First-principles data

Within r2SCAN, hexagonal ScSn3(0001) surface (P63/mmc, #194) (slab thickness = 11.3 Å) is found to have a surface energy per unit area of 0.40 J m⁻².
Within PBE, the neutral point defect V_Si (site 7 of 9) in monoclinic GeSi9 (Cm, #8) (30-atom host supercell) is found to have a mean outward NN displacement Δr around the defect of -0.174 Å and a maximum displacement of a host atom from its unrelaxed position of 0.309 Å.
Within PBE+D3(BJ), rhombohedral GaTe (R3m, #160) is found to have an average volume per atom of 29.8 Å^3/atom. In the lab, GaTe (C2/m) shows a volume of 29.94 Å³/atom (diffraction).
Within MACE-MPA-0 (machine-learned potential), triclinic GeO12Si2Sn3 (P1, #1) is found to have an average volume per atom of 16.1 Å^3/atom.
6H-SZn(10-10) surface (slab thickness = 7.8 Å) was studied in r2SCAN+D3(BJ)-ATM (remark: doubtful: it includes the strain energy of another functional's geometry), where its surface energy per unit area equals 0.98 J m⁻².
Within MACE-MPA-0 (machine-learned potential), a neutral B vacancy in SrAl2B2O7 (R32) (36-atom cell, from the pure elements) is found to have an E_form of 10.13 eV.
InP(110) surface (slab thickness = 16.9 Å) was studied in PBE, where its ionization energy equals 5.17 eV. In experiments on it, the ionisation energy is 5.69 eV (zincblende, (110) face, 300 K, photoemission).
tetragonal Si2W(001) surface (I4/mmm, #139) (slab thickness = 15.7 Å) was studied in SCAN, where its density of states N(E) averaged over approximately EF ± 0.2 eV equals 0.230 states/eV per atom.
A sheet of Sn2ZrPtS4Se4 was studied in LDA, where its ionization energy equals 6.09 eV.
The neutral point defect V_Si (site 4 of 4) in monoclinic Si (C2/m, #12) (relative to the pure elements, supercell of 48 atoms) was studied in PBE (remark: doubtful), where its E_form equals 2.87 eV.
The neutral point defect V_Ta in tetragonal NbRu3Ta2 (P4/mmm, #123) (24-atom host supercell) was studied in PW91 (remark: doubtful: the average over energy may be far from the value at the Fermi level itself, and can even change the other way), where its density of states N(E) averaged over approximately EF ± 0.4 eV equals 0.750 states/eV per atom.
Within LDA, rhombohedral Cd5STe4(11-20) surface (R3m, #160) (slab thickness = 8.9 Å) is found to have a mean nearest-neighbor separation of 2.657 Å, a vertical distance between the film's topmost and bottommost nuclei of 7.415 Å and a min. internuclear distance of 2.443 Å.
Within PBE, the (001) surface of SrAg2Hg (Cmcm) (11.3 Å film) is found to have a density of states N(E) averaged over approximately EF ± 0.2 eV of 0.520 states/eV per atom.
Al substituting for Sn in SnSi5C6 (P3m1) (1 in 4) was studied in PBEsol (remark: doubtful), where its substitution energy E_sub equals -2.19 eV.
Y substituting for Zr in HfZrO4 (P21) (1 in 4) was studied in r2SCAN (remark: doubtful: it includes the strain energy of another functional's geometry), where its substitution energy E_sub equals 2.69 eV.
PdPb2Sn2 (P2/c) was studied in PET-MAD-S 1.6 (machine-learned potential), where its modulus of rigidity (Hill average) equals 14.54 GPa and its Hill Young's modulus EH equals 39.63 GPa.
TaNbWSe4S2 (Cm) was studied in SevenNet-l3i5 (machine-learned potential) (remark: doubtful: it includes the strain energy of another functional's geometry), where its heat of formation equals -0.79 eV per atom.
rhombohedral MgN2Sn (R3m, #160) was studied in PBE, where its average volume per atom equals 14.5 Å^3/atom.
Within r2SCAN, a sheet of beta-MgCl2 (P-3m1) (1 layer) is found to have an electron affinity of 1.75 eV.
The (100) surface of WMoNi4 (C2/m) (7.6 Å film) was studied in PBEsol, where its surface energy per unit area equals 2.91 J m⁻².
Within PBE, the (001) surface of alpha-Sr2CrO4 (I4/mmm) (6.4 Å film) is found to have a mean nearest-neighbor separation of 2.137 Å, a vertical distance between the film's topmost and bottommost nuclei of 3.958 Å and a min. internuclear distance of 1.904 Å.
A sheet of r-BN (number of layers: 1) was studied in HSE06@PBE, where its ionization energy equals 6.63 eV.
A (110) film of TeZn (~9 Å thick) was studied in HSE06@PBE, where its calculated band gap equals 2.53 eV.
cubic As4Si3 (P-43m, #215) was studied in PET-OMAD-S (machine-learned potential), where its bulk elastic modulus equals 61 GPa.
A (0001) film of Rh (thickness ~11 Å, Co replacing the outermost Rh atoms) was studied in PBE, where its density of states N(E) averaged over approximately EF ± 0.2 eV equals 1.641 states/eV per atom, its DOS spin polarization near EF equals -9.93 % and its highest spin moment of any atom equals 1.942 Bohr magnetons.
Within PBE+D3(BJ), the point defect Sb_S (site 1 of 5) in trigonal HfS5SeSn2 (P3m1, #156) (20% Sb substitution) is found to have a calculated HOMO-LUMO gap of 0.000 eV.
Within LDA, the point defect Pt_Li (site 1 of 2) in rhombohedral Li2NbO6Os (R3, #146) (substitution level 1/8) (remark: doubtful) is found to have a density of states N(E) averaged over approximately EF ± 0.4 eV of 0.516 states/eV per atom.
The point defect Au_Ni (next to 8 Ni and 4 Pt) in tetragonal FeNi6Pt (P4/mmm, #123) (16.7% Au substitution) was studied in LDA, where its density of states N(E) averaged over approximately EF ± 0.4 eV equals 1.186 states/eV per atom, its DOS spin polarization near EF equals -37.02 %, its total spin moment ms of the cell equals 5.762 Bohr magnetons and its highest spin moment of any atom equals 2.741 Bohr magnetons.
B substituting for C in a sheet of C (1 in 54) was studied in LDA, where its vacuum work function equals 5.19 eV.
tetragonal CdO2Zn(110) surface (P4/mmm, #123) (slab thickness = 6.8 Å) was studied in r2SCAN+D4, where its electron affinity equals 4.36 eV.
The point defect Ca_Cu (site 1 of 3) in tetragonal Cu10Hg2S13Sb4 (I-42m, #121) (substitution level 1/10) was studied in RPBE (remark: doubtful: it includes the strain energy of another functional's geometry), where its substitution energy E_sub equals -2.84 eV.
Within r2SCAN+D3(BJ), Sc substituting for Mo in NbWMo2S8 (P-6m2) (1 in 8) (remark: doubtful: the cell isn't fully relaxed) is found to have a density of states N(E) averaged over approximately EF ± 0.4 eV of 0.305 states/eV per atom.